Calculated properties

compound, symmetry, experiment, theory, result
RbLiO, Pnma, -, HSE06 hybrid DFT, clamped-ion dielectric permittivity ε(∞) 2.83; n 1.68; double refraction 0.098; reflectance R (hν < E_g) 0.065; electronic polarizability 4.57 Å³ per formula unit
LiMgAsO4, Pnma, -, HSE06 hybrid DFT, clamped-ion dielectric permittivity ε(∞) 2.79; n 1.67; double refraction 0.045; reflectance R (hν < E_g) 0.063; electronic polarizability 6.73 Å³ per formula unit
alpha-silicon nitride, -, "refractive index 2.1 (α, single crystal); Si3N4 (P63/m): electronic permittivity 4", r2SCAN meta-GGA, clamped-ion dielectric permittivity ε(∞) 4.02; vibrational part of the static dielectric constant 3.68; n 2.00; double refraction 0.013; reflectance R (hν < E_g) 0.112; electronic polarizability 8.75 Å³ per formula unit
C18H20CuN4O6, P-1, -, HSE06 hybrid DFT, clamped-ion dielectric permittivity ε(∞) 2.81; n 1.68; double refraction 0.366; reflectance R (hν < E_g) 0.064; electronic polarizability 40.8 Å³ per formula unit